First-principles data

ordered W₀.₈₇₅Mo₀.₁₂₅ (Pm3̄, No. 200) by PET-MAD-S 1.6 (machine-learned potential) → energy of formation 0.13 eV/atom
Sc₃BN₄ (P3m1, No. 156) by GW (G0W0@PBE) → calculated band gap 2.83 eV
Ti2WSi2Ge4 (C2), +1.6% uniaxial strain along [010] by r2SCAN → volume 15.0 Å³/atom
BN (boron nitride) (P6₃/mmc, No. 194), (0001) in-plane biaxial strain of -1% by LDA → volume 8.5 Å³/atom; vs experiment: unstrained BN (P63/mmc): volume 9.04 Å³/atom (diffraction)